{"compound": "orthorhombic GeS", "space_group": "Pnma", "system": "freestanding sheet, 2-layer slab", "method": "HSE06@PBE", "computed direct band gap [eV]": 2.155, "measured": "bulk GeS (Pnma): smallest direct gap = 1.6 eV (single crystal, room-temperature absorption)"}
{"compound": "IrCoNiSi6 (11-20)", "space_group": "P3m1", "system": "5.8 Å thick film", "method": "GGA-PBEsol", "surface energy [J/m^2]": 1.68}
{"compound": "Cs2Pb2Cl3I2Br", "space_group": "Pmmm", "method": "r2SCAN+SOC", "remark": "doubtful: it includes the strain energy of another functional's geometry", "ΔHf [eV/atom]": -1.51}
{"compound": "MgHgSeTe", "space_group": "R3m", "system": "Sb substituting for Te (next to 3 Hg and 1 Mg), 1 in 8", "method": "GGA-PBEsol", "remark": "doubtful: the moment doesn't fit the electron count, so bands are partly filled on this k-mesh", "M_tot per cell [μB]": 0.631, "largest atomic spin magnetic moment [μB]": 0.096}
{"compound": "Zr3Mn8Al", "space_group": "P3m1", "method": "GGA-PBE", "total magnetic moment per atom [Bohr magnetons per atom]": 0.18}
{"compound": "Co2AlSi2", "space_group": "P-3m1", "system": "Ni replacing Al, 1 out of 6", "method": "GGA-PBE", "density of states within about 0.4 eV of the Fermi energy [states/eV per atom]": 0.436}
{"compound": "Ga3PO7", "space_group": "R3m", "system": "neutral O vacancy (1-fold site), 33-atom cell", "method": "LDA", "computed largest Eg near the Fermi energy [eV]": 2.526, "computed HOMO-LUMO energy gap ΔEHL [eV]": 2.526}
{"compound": "ZrSnSe4", "system": "neutral Se antisite on the Sn site in a sheet, 36-atom host supercell, chemical potentials taken from the elemental phases", "method": "r²SCAN", "remark": "doubtful", "defect formation energy [eV]": 1.79}